Within HSE06@PBE, InAl₅Sb₆ (P31m) (-2% biaxial strain in the (0001) plane) is found to have a calculated band-gap energy of 1.39 eV.
Within PBEsol, ordered Cu₃Al₀.₅Ga₀.₅ (Pmm2) (on the lattice of Cu6AlSn) is found to have a calculated band-gap energy of 0.00 eV.
Within PBEsol, ordered Ge₁.₅Si₁.₅N₄ (Imm2) (+2% biaxial strain in the (001) plane) is found to have a calculated band-gap energy of 1.97 eV.
Within WC, Ta₂ScLuO₈ (I4̄) is found to have a calculated band-gap energy of 3.76 eV.
Measurements on Sr (Fm-3m) find a band gap of 0 eV (a metal, no gap). strontium (Sr) (C2/m) was studied in rev-vdW-DF2, where its calculated band-gap energy equals 0.00 eV.
Within r²SCAN, CdIn2Se2Te2 (C2) is found to have a calculated band-gap energy of 1.09 eV.
Experiment gives unstrained BC2N (phase not stated) a band gap of 2.0 eV. BC₂N (Pmm2) (+4.5% uniaxial strain along [010]) was studied in HSE06@PBE, where its calculated band-gap energy equals 2.49 eV.
MoCrN₂ (P6₃/mmc) (+3.6% biaxial strain in the (0001) plane) was studied in PBE, where its calculated band-gap energy equals 0.00 eV.
In the lab, KLuS2 (R-3m) shows an optical gap of 4.03 eV (at room temperature, by photoluminescence excitation, on Eu-doped single-crystalline platelets). KLuS2 (R-3m) (+3% biaxial strain in the (10-10) plane, other dimensions held) was studied in HSE06@PBE, where its calculated band-gap energy equals 3.43 eV.
sodium sulfide (Na₂S) (P6₃/mmc) (at 2 GPa) was studied in GW (G0W0 from PBE), where its calculated band-gap energy equals 3.39 eV.
Ag4SeTe (Pc) (at 1.5 GPa) was studied in HSE06@PBE, where its calculated band-gap energy equals 0.22 eV.
A nanosheet of WSSe was studied in HSE03, where its calculated band-gap energy equals 2.22 eV.
In experiments on ZnO (P63mc), the band gap is 3.37 eV (wurtzite, bulk). Within PBE0@PBE, zinc oxide (ZnO) is found to have a calculated band-gap energy of 3.27 eV.
Within LDA, Hf₂MgO₅ (Cmcm) (-1.6% uniaxial strain along [010]) is found to have a calculated band-gap energy of 4.79 eV.
Within HSE06@PBE, ordered SrHf₀.₅Zr₀.₅O₃ (P4/mmm) is found to have a calculated band-gap energy of 5.35 eV.
Experimentally, Si (α) has a band gap of 1.1 eV. type-VIII clathrate silicon was studied in HSE06@PBE, where its calculated band-gap energy equals 1.87 eV.